Simulation summary

InV₂ (I4/mmm, tetragonal)
functional: PBEsol
electronic density of states near the Fermi level (within about 0.2 eV): 0.710 states/eV per atom
average electron speed at the Fermi level: 3.443 10⁵ m/s
G_VRH: 90.83 GPa
VRH Young's modulus: 226.0 GPa
elastic constant C11: 248.2 GPa
elastic constant C12: 119.2 GPa

LaPdGaN (P4/nmm)
functional: PBEsol
electronic density of states near the Fermi level (within about 0.2 eV): 0.320 states/eV per atom
G_VRH: 50.80 GPa
VRH Young's modulus: 134.2 GPa
elastic constant C11: 154.9 GPa
elastic constant C12: 111.0 GPa
elastic constant C13: 93.49 GPa

Pt₅Rh (C2/m, monoclinic)
functional: BLYP
electronic density of states near the Fermi level (within about 0.2 eV): 2.136 states/eV per atom

EuIr2Ge2 (I4/mmm)
functional: PBEsol+SOC
electronic density of states near the Fermi level (within about 0.2 eV): 1.095 states/eV per atom
largest atomic spin magnetic moment: 6.423 Bohr magnetons
maximum on-site orbital magnetic moment (absolute value): 0.383 Bohr magnetons

wurtzite MnTe (P63mc)
functional: PBEsol
remark: not the ground state
electronic density of states near the Fermi level (within about 0.2 eV): 0.659 states/eV per atom
average electron speed at the Fermi level: 1.334 10⁵ m/s
spin polarisation of the electronic states near the Fermi level: -72.00 %
largest atomic spin magnetic moment: 4.285 Bohr magnetons
observed: MnTe (NiAs type, P63/mmc): ordered moment = 5 μB (for Mn)

GaPt₂Hf (P6₃/mmc, hexagonal), (112̄0) in-plane biaxial strain of -0.75%
functional: SCAN+rVV10
electronic density of states near the Fermi level (within about 0.2 eV): 0.364 states/eV per atom
energy relative to the unstrained structure: 1.998 meV atom⁻¹
mean in-plane stress (negative in compression): -2.704 GPa

Zr₆C₂B (P3̄1m, trigonal)
functional: rMS-RPBEl
electronic density of states near the Fermi level (within about 0.2 eV): 0.679 states/eV per atom

ZrVSn (P4/nmm)
functional: PBEsol
electronic density of states near the Fermi level (within about 0.2 eV): 0.526 states/eV per atom
elastic constant C11: 149.5 GPa
elastic constant C12: 151.6 GPa
elastic constant C13: 100.7 GPa
elastic constant C33: 225.9 GPa
elastic constant C44: 68.55 GPa

CdZr₂C (P6₃/mmc, hexagonal)
functional: mBEEF
electronic density of states near the Fermi level (within about 0.2 eV): 0.628 states/eV per atom

Sc₂C (discandium carbide) (P3̄m1, trigonal), (0001) in-plane biaxial strain of -0.5%
functional: PBEsol
electronic density of states near the Fermi level (within about 0.2 eV): 0.891 states/eV per atom
average electron speed at the Fermi level: 2.143 10⁵ m/s
energy relative to the unstrained structure: 0.643 meV atom⁻¹
mean in-plane stress (negative in compression): -1.256 GPa

Ir₇Ni (Fm3̄m, cubic)
functional: BEEF-vdW
electronic density of states near the Fermi level (within about 0.2 eV): 1.077 states/eV per atom
spin polarisation of the electronic states near the Fermi level: -3.98 %
G_VRH: 187.9 GPa
VRH Young's modulus: 467.9 GPa
elastic constant C11: 495.1 GPa
elastic constant C12: 210.7 GPa

PdCuZn (I4mm)
functional: HSE06
remark: doubtful: it relaxed to a cell whose proportions differ from the given one's by over 8%
electronic density of states near the Fermi level (within about 0.2 eV): 0.301 states/eV per atom
average electron speed at the Fermi level: 9.115 10⁵ m/s
elastic constant C11: 106.7 GPa
elastic constant C12: 148.8 GPa
elastic constant C13: 129.3 GPa
elastic constant C33: 162.4 GPa

NiAl3 (C2/m)
functional: r2SCAN+rVV10
electronic density of states near the Fermi level (within about 0.2 eV): 0.451 states/eV per atom
average electron speed at the Fermi level: 6.751 10⁵ m/s

CuZn₄Si (P4/mmm, tetragonal)
functional: PBEsol
electronic density of states near the Fermi level (within about 0.2 eV): 0.264 states/eV per atom
unscreened plasma energy averaged over polarisation directions: 7.459 eV
ab-plane unscreened plasma frequency: 7.569 eV
Drude plasma energy ħω_p along the c axis: 7.234 eV
⟨ρλ⟩ (orientational average): 10.06 10⁻¹⁶ Ω m²
ρλ figure of merit for basal-plane transport: 9.721 10⁻¹⁶ Ω m²

HfVGa (Imma)
functional: WC
electronic density of states near the Fermi level (within about 0.2 eV): 0.961 states/eV per atom

InRuSc₂ (P4/mmm, tetragonal), at a pressure of 6 GPa
functional: PBEsol
electronic density of states near the Fermi level (within about 0.2 eV): 0.361 states/eV per atom
average electron speed at the Fermi level: 5.433 10⁵ m/s

Ni₇Co (Fm3̄m, cubic), lattice parameters set to CoIr₇ values
functional: WC
electronic density of states near the Fermi level (within about 0.2 eV): 2.068 states/eV per atom
spin polarisation of the electronic states near the Fermi level: -84.02 %
largest atomic spin magnetic moment: 2.013 Bohr magnetons

TaMo₂W (P4/mmm, tetragonal), lattice parameters set to WMo₂Cr values
functional: PBEsol+SOC
electronic density of states near the Fermi level (within about 0.2 eV): 0.446 states/eV per atom
average electron speed at the Fermi level: 7.527 10⁵ m/s

Cu₂AgPt (P4mm, tetragonal)
functional: vdW-DF2
electronic density of states near the Fermi level (within about 0.2 eV): 0.319 states/eV per atom
average electron speed at the Fermi level: 8.082 10⁵ m/s

CuWHf (P4/nmm, tetragonal)
functional: HSE12
electronic density of states near the Fermi level (within about 0.2 eV): 0.324 states/eV per atom

MnSrGe (P4/nmm, tetragonal)
functional: PBEsol+SOC
electronic density of states near the Fermi level (within about 0.2 eV): 0.671 states/eV per atom
largest atomic spin magnetic moment: 2.287 Bohr magnetons
maximum on-site orbital magnetic moment (absolute value): 0.026 Bohr magnetons
observed: ordered moment = 3.29 μB (for Mn, at a low temperature, by neutron diffraction)

RuRh₃ (Pm3̄m, cubic), lattice parameters set to Rh₃Co values
functional: optB86b-vdW
electronic density of states near the Fermi level (within about 0.2 eV): 1.140 states/eV per atom
average electron speed at the Fermi level: 5.398 10⁵ m/s

Sr2Au (Fm-3m)
functional: r2SCAN
electronic density of states near the Fermi level (within about 0.2 eV): 1.059 states/eV per atom
average electron speed at the Fermi level: 3.633 10⁵ m/s
unscreened plasma energy averaged over polarisation directions: 3.436 eV
⟨ρλ⟩ (orientational average): 17.91 10⁻¹⁶ Ω m²

Ti2VSi3 (Amm2)
functional: r2SCAN+D3(BJ)-ATM
electronic density of states near the Fermi level (within about 0.2 eV): 0.545 states/eV per atom